Computed values

compound & symmetry & system & observed & functional & remark & computed band-gap energy [eV] \\
\hline
LiCu$_2$SbS$_4$ & No. 121 & on the lattice of LiCu2BiS4 & - & hybrid DFT (HSE06) & - & 1.41 \\
lutetium copper oxide LuCuO$_2$ & No. 166 & +2% biaxial strain in the (10-10) plane & - & hybrid DFT (HSE06) & - & 3.63 \\
ordered Ga$_{0.5}$Al$_{0.5}$P$_{0.75}$Sb$_{0.25}$ & No. 5 & - & - & DD-r2SCANH & - & 1.88 \\
tantalum arsenide TaAs & No. 109 & +0.5% uniaxial strain along [001] & - & SOGGA11 & - & 0.00 \\
intermetallic Nb$_3$W$_5$ & No. 229 & - & - & r2SCAN+rVV10 & - & 0.00 \\
zinc-blende MgTe & - & -3% biaxial strain in the (111) plane, other dimensions held & unstrained MgTe (F-43m): band gap 3.5 eV (quoted in the Experimental column of Table 1) & hybrid DFT (HSE06) & - & 3.38 \\
KNaCu2Se2 & P-3m1 & - & - & hybrid DFT (HSE06) & - & 1.30 \\
lutetium aluminum tantalum oxide LuAlTa$_2$O$_8$ & No. 10 & - & - & DFT-PBEsol & - & 2.34 \\
beryllium cadmium oxide BeCd$_2$O$_3$ & No. 44 & - & - & hybrid DFT (HSE06) & - & 1.95 \\
TiTaP & Pmmn & on the lattice of TiVP & - & hybrid DFT (HSE06) & - & 0.00 \\
ordered Sc$_{0.25}$Ga$_{0.25}$Al$_{0.5}$N & No. 6 & -1.5% biaxial strain in the (100) plane, other dimensions held & - & DFT (LDA) & - & 3.17 \\
intermetallic MnFe$_3$Co$_2$Ni$_2$ & No. 21 & - & - & DFT-PBEsol & doubtful & 0.00 \\